Computed values

r2SCAN+rVV10 gives CrF6 (R-3, #148) (+0.75% biaxial strain in the (11-20) plane) (remark: doubtful: two programs disagree under rev-vdW-DF2) a volume per atom of 11.8 Å3/atom.
PBEsol predicts that ZrSiS (P4/nmm, #129) (-3% biaxial strain in the (110) plane) has a volume per atom of 15.8 Å3/atom. Experimentally, unstrained ZrSiS (P4/nmm) has a volume of 16.95 Å³/atom (diffraction).
r2SCAN+D3(BJ) predicts that LiS (Fm-3m) has a volume per atom of 15.3 Å3/atom.
PBEsol predicts that Sc3PtGa5 (P-62m, #189) has a volume per atom of 17.2 Å3/atom.
PBEsol gives FeRh4In5 (P4/mmm, #123) a volume per atom of 16.1 Å3/atom.
PET-OMAD-S (machine-learned potential) gives Mg2Sc2Pd3Pt9 (Cm, #8) (Cm order with 33% unlike pairs) a volume per atom of 15.1 Å3/atom.
r2SCAN gives Y3Co (Cmcm, #63) a volume per atom of 26.3 Å3/atom.
N12 predicts that γ′-NbCo3 (+1.6% uniaxial strain along [001]) has a volume per atom of 11.6 Å3/atom.
PET-OMat-S (machine-learned potential) gives FeCo7 (P4/mmm, #123) a volume per atom of 11.0 Å3/atom.
r2SCAN predicts that ordered In0.25Al0.75Sb0.5As0.5 (R3m, #160) (-1.5% biaxial strain in the (0001) plane) has a volume per atom of 26.8 Å3/atom.
rev-vdW-DF2 gives ordered GaTe0.5Se0.5 (P-3m1, #164) (P-3m1 order with 17% unlike pairs) a volume per atom of 27.8 Å3/atom.
PET-OMAD-S+D3(BJ) (machine-learned potential) predicts that ScI3 (P6_3/m, #176) (started as P63/m) (remark: doubtful: it relaxed to a cell whose proportions differ from the given one's by over 8%) has a volume per atom of 35.1 Å3/atom.
EAM (force field) gives PtCo2PdNi4 (P-4m2) a volume per atom of 11.8 Å3/atom.
PBEsol predicts that InGa2NSb2 (Cm, #8) has a volume per atom of 23.0 Å3/atom.
SevenNet-0 (machine-learned potential) gives Hf3Ge2SiN8 (R3m, #160) a volume per atom of 11.5 Å3/atom.
HSE06 gives Cs4Cu2PSb (Amm2) a volume per atom of 36.1 Å3/atom.
PBEsol predicts that CdSiO3 (P21/c) has a volume per atom of 12.7 Å3/atom. In the lab, it shows a volume of 12.62 Å³/atom (293 K, diffraction).
rev-vdW-DF2 gives SnPt3S8 (C2/m, #12) (-2.4% biaxial strain in the (100) plane) a volume per atom of 19.5 Å3/atom.
SevenNet-0+D3(BJ) (machine-learned potential) gives fergusonite YTaO4 (C2/c, #15) a volume per atom of 12.4 Å3/atom. When YTaO4 (P2/c) is measured, the volume is 12.25 Å³/atom (diffraction).
r2SCAN+D4 gives C16H10HgN4S4 (C2) a volume per atom of 12.4 Å3/atom. Measurements on it find a volume of 12.51 Å³/atom (105 K, diffraction).
PET-MAD-S 1.6 (machine-learned potential) predicts that ordered In0.2Ga0.8P0.4As0.6 (Imm2, #44) has a volume per atom of 22.7 Å3/atom.
HSE06 predicts that Ag2MgCl2I2 (I4/mmm, #139) (at 1.5 GPa) has a volume per atom of 27.1 Å3/atom.
r2SCAN+D3(BJ) gives perfluoronaphthalene (C10F8) (+1.6% uniaxial strain along [010]) a volume per atom of 12.0 Å3/atom. When unstrained C10F8 (P21/c) is measured, the volume is 11.76 Å³/atom (100 K, diffraction).
PBEsol predicts that Ba2HfO4 (I4/mmm, #139) (-1% biaxial strain in the (110) plane) has a volume per atom of 16.1 Å3/atom.
r2SCAN+D3(BJ) gives LaYH2I4 (C2/m, #12) a volume per atom of 28.4 Å3/atom.
MACE-MPA-0 (machine-learned potential) predicts that Ni5Cu7 (P3m1, #156) (at 4.5 GPa) has a volume per atom of 11.2 Å3/atom.
PBEsol predicts that Sn2VTe4 (P-1, #2) has a volume per atom of 28.3 Å3/atom.
PBEsol predicts that Pb3Hg2S2Te3 (Cm, #8) (+0.8% uniaxial strain along [010]) has a volume per atom of 28.4 Å3/atom.
rVV10 predicts that C6FI2N3O6 (C2) (+2% uniaxial strain along [001]) has a volume per atom of 16.0 Å3/atom.
OFR2 gives Ba2SrScO6 (Fm-3m, #225) (at 4 GPa) a volume per atom of 15.8 Å3/atom.
GFN1-xTB (tight binding) predicts that Ga4NP3 (P3m1, #156) has a volume per atom of 20.3 Å3/atom.
BLYP gives Hf2Ni2GaBi (P-4m2, #115) a volume per atom of 19.7 Å3/atom.